Calculated properties

β-BaV2P4O14 by GGA-PBEsol -> lattice parameter a 6.155 Å, cell length b 6.269 Å, lattice constant c 7.893 Å; vs measured: a = 6.269, b = 7.864, c = 6.159 Å (on the paper's own axes)
Y10In3Sn3 [No. 189], substitutional Pb on the Sn site, 1 of 6 replaced by r²SCAN -> lattice parameter a 8.970 Å, lattice constant c 6.701 Å, mean dopant–neighbour distance over the 11 closest atoms 3.406 Å, volume change per atom 0.221 %
HfTi3Pd2 [P4mm] by r²SCAN -> lattice parameter a 3.141 Å, lattice constant c 10.20 Å, volumetric mass density 8.825 g/cm3, average nearest-neighbor distance ⟨d_NN⟩ 2.756 Å, minimum nearest-neighbour distance 2.721 Å
trirutile zinc tantalate, substitutional Ir on the Zn site, 1 of 4 replaced by r²SCAN -> lattice parameter a 4.758 Å, lattice constant c 9.142 Å, mean dopant–neighbour distance over the 6 closest atoms 2.079 Å, volume change per atom 0.295 %
LiPtIn2 [Fm-3m] by r²SCAN -> lattice parameter a 6.544 Å
GeGaBiSe [P3m1] by HSE06+D3 -> lattice parameter a 4.039 Å, lattice constant c 8.137 Å, volumetric mass density 6.216 g/cm3, average nearest-neighbor distance ⟨d_NN⟩ 2.518 Å, mean Se–neighbor distance (3 nearest neighbors) 2.544 Å
Li2TlI3 [P-4m2], Hg substituting for Tl, 1 in 4 by r²SCAN -> lattice parameter a 4.504 Å, lattice constant c 10.83 Å, mean dopant–neighbour distance over the 8 closest atoms 3.638 Å, volume change per atom 5.229 %
Mg2Zn3SSe4 [No. 160], substitutional Cd on the Mg site (site 2 of 2), 1 of 8 replaced by r²SCAN -> lattice parameter a 4.040 Å, lattice constant c 49.94 Å, mean dopant–neighbour distance over the 4 closest atoms 2.613 Å, volume change per atom 0.493 %
Ba2AgO3 [No. 71], substitutional C on the O site (next to 2 Ag), 1 of 15 replaced by r²SCAN -> lattice parameter a 3.789 Å, cell length b 4.262 Å, lattice constant c 13.64 Å, mean dopant–neighbour distance over the 2 closest atoms 2.052 Å, volume change per atom 0.958 %
TiAl3-type Pd3In [I4/mmm], Sb substituting for Pd (site 2 of 2), 16.7% Sb by r²SCAN -> lattice parameter a 3.904 Å, lattice constant c 8.981 Å, mean dopant–neighbour distance over the 12 closest atoms 2.921 Å, volume change per atom 7.018 %
ordered Sn0.5Ge0.5Se [No. 14] by r²SCAN+rVV10 -> lattice parameter a 7.919 Å, cell length b 4.579 Å, lattice constant c 11.29 Å, volumetric mass density 5.669 g/cm3, average nearest-neighbor distance ⟨d_NN⟩ 2.608 Å, angle between the a and c axes of the conventional cell 91.05 deg
monoclinic cerium niobate, substitutional Cr on the Nb site, 1 of 4 replaced by GGA-PBEsol -> lattice parameter a 6.917 Å, cell length b 11.03 Å, lattice constant c 5.056 Å, mean dopant–neighbour distance over the 4 closest atoms 1.944 Å, volume change per atom -3.070 %
Mg2PbSe2Te [No. 36] by r²SCAN -> lattice parameter a 14.38 Å, cell length b 7.754 Å, lattice constant c 6.828 Å, volumetric mass density 4.722 g/cm3, average nearest-neighbor distance ⟨d_NN⟩ 2.675 Å, mean Pb–neighbor distance (5 nearest neighbors) 3.205 Å
TaNbMo2 [P4/mmm] by r²SCAN -> lattice parameter a 3.216 Å, lattice constant c 6.439 Å
Mg2Co3Ga [No. 166] by GGA-PBEsol -> lattice parameter a 4.862 Å, lattice constant c 11.85 Å
AgSn2 [No. 139] by r²SCAN -> lattice parameter a 3.191 Å, lattice constant c 14.08 Å